{"formula": "RaOs2B2", "sg": "I4/mmm", "xc": "r2SCAN+rVV10, for the best-conducting or the mean polarisation", "remark": "above a zero of ε1 at 1.20 eV that is too damped to count", "energy of the lowest plasmon for the best-conducting or the mean polarisation [eV]": 7.78}
{"formula": "CsZn4Sb3", "sg": "R-3m", "xc": "r²SCAN", "density [g/cm³]": 5.56, "energy above competing phases [meV/atom]": 33, "cohesive energy [eV/atom]": 1.99, "states at Fermi level [per eV per atom]": 0.13}
{"formula": "K2SiF6", "sg": "P-3m1", "experimental value": "K2SiF6 (Fm-3m): refractive index = 1.339 (single crystal, at 589 nm, 298 K)", "xc": "HSE06, on the structure from r2SCAN, of the electrons alone", "refractive index in HSE06": 1.387, "birefringence in HSE06": 0.010}
{"formula": "WNiP2", "sg": "P63/mmc", "case": "(10-13) facet, non-spin-polarized", "xc": "r²SCAN", "work function [eV]": 4.9}
{"formula": "Be2P2O7", "sg": "C2/m", "xc": "r2SCAN, of the electrons alone, at long wavelengths", "birefringence": 0.022, "refractive index": 1.496}
{"formula": "Na2PdBr6", "sg": "P-31m", "xc": "rev-vdW-DF2", "density [g/cm³]": 4.19, "energy above competing phases [meV/atom]": 123}
{"formula": "Cu2ZnGeO4", "sg": "Pmn21", "xc": "r2SCAN+rVV10", "density [g/cm³]": 5.96, "energy above competing phases [meV/atom]": 154, "cohesive energy [eV/atom]": 4.37}
{"formula": "columbite-type SnO2", "experimental value": "SnO2 (Pbcn): band gap = 3.74 eV (film, optical transmission)", "xc": "HSE", "calculated band gap [eV]": 3.2}
{"formula": "CsNa2P", "sg": "Fm-3m", "xc": "r2SCAN+rVV10", "volume [Å³ per atom]": 27}
{"formula": "ICl", "sg": "P21/c", "experimental value": "density = 3.66 g/cm³ (β, 273 K)", "xc": "r2SCAN+rVV10", "density [g/cm³]": 4.04, "energy above competing phases [meV/atom]": -5, "cohesive energy [eV/atom]": 1.63}
{"formula": "Li2SnSe3", "sg": "Cc", "xc": "r2SCAN+rVV10", "hydrostatic piezoelectric coefficient [pC/N]": 0.8, "largest piezoelectric shear coefficient [pC/N]": 10.9, "largest coupling of a shear thickness vibration [%]": 2.5}
{"formula": "LiTaOF4", "sg": "P1", "xc": "r²SCAN", "magnetic moment [μB per atom]": 0.0}
{"formula": "HfZrBCl2", "sg": "P3m1", "xc": "r2SCAN+rVV10", "share of sunlight that a flat surface absorbs [%]": 61, "plasmonic quality −ε1/ε2 at 633 nm": 0.00, "reflectance at 633 nm [%]": 35}
{"formula": "TlNbO3", "sg": "C2/c", "xc": "HSE", "calculated band gap [eV]": 1.6}
{"formula": "α-quartz BeF2", "sg": "P3121", "experimental value": "BeF2 (amorphous): refractive index = 1.275 (visible light, printed wavelength doubtful)", "xc": "r2SCAN, of the electrons alone, at long wavelengths", "birefringence": 0.003, "refractive index": 1.352}
{"formula": "KBiO2", "sg": "Cm", "xc": "r²SCAN", "remark": "without LO-TO splitting", "highest zone-center phonon [cm⁻¹]": 427}
{"formula": "CuZn2GaTe4", "sg": "I-42m", "xc": "HSE", "calculated band gap [eV]": 1.7}
{"formula": "perovskite NaCoF3", "xc": "r2SCAN+U", "density [g/cm³]": 3.94, "energy above competing phases [meV/atom]": -10}
{"formula": "Ag2Se", "sg": "Pbcm", "experimental value": "Ag2Se (P212121): electron mass = 0.12 m_e", "xc": "r²SCAN", "electron effective mass [electron masses]": 0.34}
{"formula": "Ba5Mg44P10", "sg": "Cmmm", "xc": "r²SCAN", "volume [Å³ per atom]": 23}
{"formula": "CuNiMn2O6", "sg": "R3", "xc": "r2SCAN+U", "magnetic moment [μB per atom]": 0.3}
{"formula": "CsNa2As", "sg": "Fm-3m", "xc": "r2SCAN+rVV10", "density [g/cm³]": 3.76, "cohesive energy [eV/atom]": 1.96}
{"formula": "KCuO", "sg": "Cmcm", "xc": "r2SCAN, averaged at 300 K", "mean hole mass [mₑ]": 0.902}
{"formula": "Li2CaSiO4", "sg": "Pmn21", "xc": "r²SCAN", "static dielectric constant": 9}